Calculated properties

With PBE+D3(BJ), we obtain for HgO (space group P3221) (+1.5% biaxial strain in the (0001) plane, other dimensions held) a mean nearest-neighbour distance of 2.067 Å, a shortest bond length from O to its first coordination sphere of 2.067 Å and a longest O–neighbour distance in the first coordination sphere of 2.067 Å.

Calculations on SrMg2Tl (space group P4/mmm) with PET-MAD-S 1.6 (machine-learned potential) (remark: doubtful: it relaxed to a cell whose proportions differ from the given one's by over 8%) yield an elastic stiffness c44 of 23.90 GPa, a Poisson's ratio (Voigt–Reuss–Hill average) of 0.294, an isotropic aggregate VP of 3.136 km/s, an isotropic aggregate VS of 1.694 km/s and a θD from elastic constants of 182.7 K.

Calculations on PbCdSSe (space group R3m) (+1.5% isotropic strain within the (0001) plane) with r2SCAN+rVV10 yield a hole eff. mass (directional harmonic avg.) of 0.548 m_0, a total energy per atom referenced to zero strain of 3.320 meV atom⁻¹ and an average in-plane stress (σxx + σyy)/2 (tensile > 0) of 1.549 GPa.

Calculations on NiClBr (space group R3m) with rev-vdW-DF2 yield a total magnetic moment per atom of 0.7 Bohr magnetons per atom.

With LDA, we obtain for ScTaB2 (space group Pmn2_1) (+1.5% isotropic strain within the (010) plane) a calculated band gap of 0.0 eV.

Calculations on 2H-gallium monoarsenide (fixed AlAs cell) with PBEsol yield a mean nearest-neighbour distance of 2.457 Å and an average Ga-site bond length (4 nearest neighbors) of 2.459 Å.

In experiments on AlSb (F-43m), the volume is 28.86 Å³/atom (diffraction). With MACE-MPA-0 (machine-learned potential), we obtain for wurtzite aluminium antimonide (space group P6_3mc) a volume of 30 Å³/atom.

When SnO2 (P42/mnm) is measured, the volume is 11.92 Å³/atom (diffraction). Calculations on cubic tin(IV) oxide (space group Pa-3) with PET-MAD-S 1.6+D3(BJ) (machine-learned potential) yield a volume of 11 Å³/atom.

Experiment gives Ti (P63/mmc) a bulk modulus of 110 GPa (commercial purity). With TPSS, we obtain for Ti (titanium) (space group Fm-3m) a bulk elastic modulus of 113 GPa.

With r2SCAN, we obtain for V3Re7 (space group P3m1) an electronic DOS in a window of about ±0.2 eV centered on the Fermi energy of 1.188 states/eV per atom.

With PBEsol, we obtain for Hf2ZrTiN4 (space group Cmmm) (+3.6% shear strain between [001] and [010]) an electronic DOS in a window of about ±0.2 eV centered on the Fermi energy of 0.355 states/eV per atom, a total energy per atom referenced to zero strain of 5.951 meV atom⁻¹ and a shearing stress of 4.943 GPa.

In experiments on PtSi (Pnma), the volume is 14.95 Å³/atom (diffraction). Calculations on PtSi (platinum monosilicide) (space group P6_3mc) with AM05 yield a volume of 19 Å³/atom.

Calculations on InSnPBr (space group R3m) with rVV10 yield a volume of 28 Å³/atom.

Calculations on Mn2AgAl (space group P4/mmm) (ferromagnetic (100) planes stacked antiferromagnetically) with r2SCAN yield an electronic DOS in a window of about ±0.4 eV centered on the Fermi energy of 0.547 states/eV per atom and a largest local magnetic moment (spin contribution) of 3.243 Bohr magnetons.

With HSE06, we obtain for ordered KCd0.5Hg0.5Cl3 (space group P4/mmm) a calculated band gap of 1.2 eV.

With optB88-vdW, we obtain for B2 MgAg an electronic DOS in a window of about ±0.2 eV centered on the Fermi energy of 0.278 states/eV per atom and a mean magnitude of the group velocity on the Fermi surface of 13.59 10⁵ m/s.